GGA-PBEsol gives a two-dimensional crystal of HfNbS4 (uniaxially strained by -1.2% along a shortest lattice vector) a N(E) within ~0.2 eV of EF of 0.339 states/eV per atom, a ΔE vs. the undeformed cell of 1.598 meV/atom and a uniaxial stress (tension positive) of -1.135 N/m.

GGA-PBE gives rutile (titanium dioxide) (under uniaxial strain of -0.8% in the [001] direction) (remark: doubtful) a me* of 0.85 m₀. In experiments on unstrained TiO2 (anatase, I41/amd), the electron mass is 1 m_e (single crystal).

GFN1-xTB (tight binding) gives Ge5Si3 (space group No. 8) (under uniaxial strain of +1.5% in the [100] direction) a ΔE vs. the undeformed cell of 1.821 meV/atom and a tension-positive uniaxial stress of 1.653 GPa.

MACE-MPA-0 (machine-learned potential) predicts that AlB2Sb3 (space group No. 187) (remark: doubtful: it includes the strain energy of another functional's geometry) has a formation energy of 0.48 eV per atom.

GGA-PBE predicts that MoNb5N6 (space group No. 65) has a volumetric mass density of 8.391 g/cm^3, a ⟨dNN⟩ of 2.178 angstrom, a lattice constant a of 4.403 angstrom, a b-axis length of 13.19 angstrom, a lattice constant c of 4.391 angstrom and an average of the 6 shortest interatomic distances from the Mo site of 2.202 angstrom.

CHGNet 0.3.0 (machine-learned potential) gives Cr3Si-type trimolybdenum silicide ((110) biaxial strain, ε = -2%) a cell volume per atom of 14.8 Å³ per atom. As measured, unstrained Mo3Si (Pm-3n) has a volume of 14.64 Å³/atom (diffraction).

MACE-MPA-0 (machine-learned potential) gives MnHg2Pb2 (space group Fmmm) a formation energy of 0.20 eV per atom.

MACE-MPA-0 (machine-learned potential) predicts that Li2TaSbO6 (space group No. 146) (at 9 GPa) has a cell volume per atom of 10.2 Å³ per atom.